r²SCAN predicts that ScY4Zn6Zr in C2/m, no. 12 has a formation energy of -0.4 eV/atom. r²SCAN gives CaCdSe2 in R-3m (remark: doubtful) a hole eff. mass (directional harmonic avg.) of 0.469 mₑ. HSE06 gives SnZn in P-6m2, no. 187 a calculated energy band gap of 0.0 eV. HSE06 predicts that rock-salt ZnO in Fm-3m has a calculated energy band gap of 2.5 eV. Experimentally, ZnO (wurtzite, P63mc) has a band gap of 3.37 eV. SCAN gives HfIrMoZr in P4mm, no. 99 (remark: doubtful: it includes the strain energy of another functional's geometry) a formation energy of -0.6 eV/atom. HSE03+SOC gives CdCu2GeSeTe3 in Cm, no. 8 a calculated energy band gap of 0.3 eV. r²SCAN predicts that GeK4P4Si in I222, no. 23 (remark: without LO-TO splitting) has a highest optical phonon frequency at Γ of 447 1/cm. revTPSS predicts that CaMgAl4 in F-43m has a N(E) within ~0.2 eV of E_F of 0.436 states/eV per atom. r²SCAN gives Ba2BrPb2SbSe2 in I4/mmm, no. 139 a hole eff. mass (directional harmonic avg.) of 0.398 mₑ and a highest phonon frequency at q = 0 for the cell used in the calculation of 149.1 1/cm. SOGGA predicts that HgSiSr in P63/mmc, no. 194 (+2.4% uniaxial strain along [0001], other dimensions held) has a calculated energy band gap of 0.0 eV. GGA-PBEsol predicts that AgAsCsK in Ama2, no. 40 (remark: doubtful) has an average electronic part of the relative permittivity of 7.223 and a static refractive index n(0) averaged over directions of 2.688. HSE06 predicts that NiTi2 in I4/mmm, no. 139 (on the lattice of Ti2Au) has a calculated energy band gap of 0.0 eV. r2SCAN+D3(BJ) predicts that Be2H6Ru in Fm-3m, no. 225 has a formation energy of 0.1 eV/atom. LDA gives BCo in P63/mmc, no. 194 (on the lattice of IrB) (remark: doubtful) a total magnetic moment per atom of 0.0 Bohr magnetons per atom. PET-MAD-S 1.6 (machine-learned potential) predicts that GeP2Zn in P-4m2, no. 115 (+2% biaxial strain in the (001) plane) has an elastic strain energy of 5.850 meV per atom and a ⟨σ_∥⟩ (tension positive) of 2.311 GPa. evGW0@r2SCAN gives KLiCdSe2 in I-4m2 (on the lattice of KLiMgSe2) a calculated energy band gap of 2.9 eV. AM05 predicts that IrRh in P-6m2 has an ab-plane ρ × λ of 4.770 10⁻¹⁶ Ω m² and a ρλ figure of merit for c-axis transport of 3.071 10⁻¹⁶ Ω m². WC gives Ag2BrCl3Na2 in P4/mmm, no. 123 a calculated energy band gap of 0.9 eV. r²SCAN gives Al3NiSc3Si2 in P-62m, no. 189 a cell volume per atom of 16 A^3/atom. HSEsol predicts that CCuNTe in R3m, no. 160 has a calculated energy band gap of 2.4 eV. r2SCANh predicts that SrB2C2 in I4/mcm (on the lattice of CaB2C2) has a calculated E_g (direct) of 1.487 eV. r²SCAN predicts that GeSn in Pmm2, no. 25 has a cell volume per atom of 29 A^3/atom. LDA gives As4GeSTe6 in P-3m1, no. 164 a cell volume per atom of 25 A^3/atom. HISS predicts that Al2Ir3Sc in P4/mmm, no. 123 has a calculated energy band gap of 0.0 eV. r²SCAN gives ceria (CeO2) in Fm-3m (+1.5% shear strain between [001] and [110]) (remark: without LO-TO splitting) a highest optical phonon frequency at Γ of 436 1/cm. As measured, unstrained CeO2 (cubic fluorite, Fm-3m) has a highest zone-centre phonon of 464 cm⁻¹ (ceramic, 300 K, Raman scattering). r2SCAN+rVV10+SOC predicts that Pd5Sr in P6/mmm, no. 191 has a cell volume per atom of 18 A^3/atom. Experimentally, it has a volume of 18.37 Å³/atom (diffraction). r²SCAN predicts that rock-salt ZrN in Fm-3m (+2.4% uniaxial strain along [001], other dimensions held) has a N(E) within ~0.2 eV of E_F of 0.335 states/eV per atom, a mean Fermi velocity ⟨v_F⟩ of 10.05 10⁵ m/s, a Drude ħω_p (rms average over x, y and z) of 8.750 eV, an ω_p (basal plane) of 8.836 eV, a ħω_p,c of 8.573 eV and a direction-averaged ρλ of 6.790 10⁻¹⁶ Ω m². In the lab, ZrN (Fm-3m) shows a plasma energy of 7.35 eV (film, 295 K, Drude-Lorentz fit to published optical spectra), a plasma energy of 8.07 eV (film, 295 K, Drude-Lorentz fit to published optical spectra) and a plasma energy of 8.08 eV (film, Drude-Lorentz fit to a published dielectric function). LDA predicts that As2In5N3 in R3m, no. 160 (remark: doubtful: it includes the strain energy of another functional's geometry) has a formation energy of 0.0 eV/atom. r2SCAN+D3(BJ)-ATM predicts that CdIn2Li2Se6Zn in P1, no. 1 has a hole eff. mass (directional harmonic avg.) of 0.474 mₑ and an energy relative to the composition-weighted average of LiCdInSe3 and LiZnInSe3 in their Cm forms of 1.414 meV per atom. LAK predicts that HfNb3S6 in R-3, no. 148 (remark: doubtful: it includes the strain energy of another functional's geometry) has a formation energy of -1.3 eV/atom. HSE12s+SOC predicts that HfO8SrV2 in C2/m, no. 12 has a calculated energy band gap of 5.1 eV. HLE16 gives Br3NaSn in Cmc21, no. 36 (+1.5% biaxial strain in the (010) plane) a calculated E_g (direct) of 3.384 eV.